VN (Fm-3m), at 9 GPa / DFT (PBEsol) / theoretical bandgap energy 0.00 eV [measured: VN (NaCl type, Fm-3m) at ambient pressure: band gap 0 eV (a metal, no gap)]
HgSiNP (P3m1), under uniaxial strain of +1.5% in the [11-20] direction, other dimensions fixed / DFT (PBE) (remark: doubtful: the gap is so narrow that the bands may be crossed or inverted) / theoretical bandgap energy 0.06 eV
L21 Co2MnSi, with the lattice vectors of Co2MnGa / DFT-LDA / theoretical bandgap energy 0.00 eV [measured: unstrained Co2MnSi (full-Heusler, Fm-3m): band gap 0 eV (metallic, no gap)]
ZrCuHg2 (F-43m), (001) in-plane biaxial strain of +2% / DFT (PBE) / theoretical bandgap energy 0.00 eV
Na2BiSbO4 (C2), C2 configuration, 67% heteroatomic pairs / LAK / theoretical bandgap energy 1.75 eV
nickel (Ni) (I4/mmm) / WC / theoretical bandgap energy 0.00 eV [measured: Ni (Fm-3m): band gap 0 eV (a metal, no gap)]
W2SSe3 (Pmn21), (001) in-plane biaxial strain of -2.25% / PBE0@PBE / theoretical bandgap energy 1.99 eV
gallium monoselenide (GaSe), free-standing 2D crystal / HSE06@PBE / theoretical bandgap energy 3.01 eV